{"formula": "Sr2Bi2O7", "sg": "Imma", "xc": "r2SCAN+rVV10", "formation energy per atom [eV atom⁻¹]": -1.94}
{"formula": "LiRe2Al", "sg": "F-43m", "xc": "r²SCAN", "computed E_gap [eV]": 0.00}
{"formula": "plumbous oxide", "sg": "R-3", "xc": "SCAN", "average volume per atom [Å³ per atom]": 23.5, "measured": "PbO (P4/nmm): volume 19.83 Å³/atom (295 K, diffraction)"}
{"formula": "Rb3Nd3SeS5", "sg": "P63", "xc": "r²SCAN", "density [g cm⁻³]": 4.24, "decomposition energy (negative if stable) [meV/atom]": 28}
{"formula": "magnesium bismuthate", "sg": "P42/mnm", "case": "element: O, face: (1 1 0)", "xc": "r²SCAN", "surface V_O formation energy [eV]": -0.66}
{"formula": "GaMoO3", "sg": "C2/m", "xc": "r2SCAN+U", "computed direct band gap [eV]": 2.65}
{"formula": "KBa3CuTe4", "sg": "R3m", "xc": "r²SCAN", "average volume per atom [Å³ per atom]": 39.4}
{"formula": "Ba10Ag9Te15", "sg": "Cm", "xc": "r²SCAN", "average volume per atom [Å³ per atom]": 35.8}
{"formula": "Lu2MnMo2O12", "sg": "Pbcn", "xc": "r²SCAN", "density [g cm⁻³]": 4.03, "decomposition energy (negative if stable) [meV/atom]": 74, "energy of cohesion [eV atom⁻¹]": 5.85}
{"formula": "PtSbPo", "sg": "P213", "xc": "r²SCAN", "K0 [GPa]": 97}
{"formula": "Sb(N3)3", "sg": "R-3", "case": "(02-21) surface", "xc": "r2SCAN+rVV10", "E_surf [J m-2]": 0.21}
{"formula": "LaInTe2", "sg": "R-3m", "case": "neutral Te vacancy, Te-rich", "xc": "r2SCAN+rVV10", "formation energy [eV]": 3.92}
{"formula": "Ga2SiSe4", "sg": "I222", "xc": "r2SCAN+rVV10", "net spin moment [μB/atom]": 0.00}
{"formula": "KHf3N4", "sg": "R-3m", "xc": "r2SCAN+rVV10", "formation energy per atom [eV atom⁻¹]": -1.75}
{"formula": "scandium digermanate", "sg": "P41212", "xc": "r²SCAN", "G [GPa]": 74, "elastic modulus [GPa]": 193}
{"formula": "LaY2IrN(010)", "sg": "Cmcm", "xc": "r²SCAN", "E_surf [J m-2]": 1.06}
{"formula": "Pb2HfO6", "sg": "P42/mnm", "xc": "r2SCAN+rVV10", "net spin moment [μB/atom]": 0.00}
{"formula": "Hf3W2NiCu3", "sg": "I4mm", "xc": "r²SCAN", "net spin moment [μB/atom]": 0.00}
{"formula": "La2Y5Hf6N15(110)", "sg": "C2/m", "xc": "r²SCAN", "E_surf [J m-2]": 1.70}
{"formula": "Fe3Al2Si3", "sg": "P-1", "xc": "HSE06", "computed E_gap [eV]": 1.00, "measured": "band gap 0.18 eV (polycrystal, Arrhenius plot of resistivity)"}
{"formula": "Pb8Cd(BO3)6", "sg": "R-3", "xc": "a hybrid's calculation of manganese's light (HSE06 ΔSCF on r2SCAN+U's structure, scaled to measurement)", "Mn²⁺ emission energy [eV]": 1.82}
{"formula": "V2O5·H2O", "sg": "P1", "xc": "HSE06", "computed direct band gap [eV]": 3.27}
{"formula": "Bi8Se(01-13)", "sg": "P-3m1", "xc": "r2SCAN+D4", "E_surf [J m-2]": 0.34}
{"formula": "double perovskite Ba2MgUO6(100)", "case": "on: anion", "xc": "r²SCAN", "E_ads(H) on an anion [eV]": -0.42}
{"formula": "Ga5IrSi3O15", "sg": "P21/m", "xc": "HSE06", "n-type Fermi surface complexity factor Nv*K* from HSE06": 1, "HSE06 conduction-band effective mass in the light-mass direction [m_e]": 0.35, "HSE06 electron effective mass along the heaviest direction [m_e]": 0.46, "minimum vertical separation between the two lowest conduction bands near the CBM (HSE06) [eV]": 0.86, "assured Nv*K* for electrons (HSE06)": 1, "assured conduction-band density of states effective mass at the HSE06 level [m_e]": 0.40}
{"formula": "Ba2La2ThSb3S2", "sg": "I4/mmm", "xc": "r2SCAN+rVV10", "density [g cm⁻³]": 6.06, "energy of cohesion [eV atom⁻¹]": 5.17, "D(EF) [per eV per atom]": 0.267}
{"formula": "TaVMo4(331)", "sg": "Cmmm", "xc": "r²SCAN", "E_surf [J m-2]": 3.22}
{"formula": "CsSc2OTe2(001)", "sg": "P4/mmm", "xc": "PBEsol", "E_vac − EF [eV]": 0.97}
{"formula": "W5As", "sg": "P4/nmm", "xc": "r²SCAN", "formation energy per atom [eV atom⁻¹]": 0.05}
{"formula": "ordered Ba0.75Sr0.25Te0.5Se0.5", "sg": "R-3m", "xc": "r2SCAN+rVV10", "formation energy per atom [eV atom⁻¹]": -2.22}
{"formula": "Co2Ni5Al", "sg": "I4/mmm", "xc": "r²SCAN", "maximum magnetic moment on an individual atom [μB]": 2.01, "Js [T]": 0.82, "Fermi-level spin polarization magnitude [%]": 56, "E(lowest non-FM order) − E(FM) [meV per magnetic atom]": 9}
{"formula": "indium(II) selenide", "sg": "P-3m1", "xc": "HSE06", "computed direct band gap [eV]": 0.72, "bandgap calculated with spin–orbit coupling (SOC) [eV]": 0.70, "measured": "InSe (rhombohedral, R3m): smallest direct gap 1.35 eV; InSe (γ, R3m): band gap 1.26 eV (single crystal, 300 K, direct)"}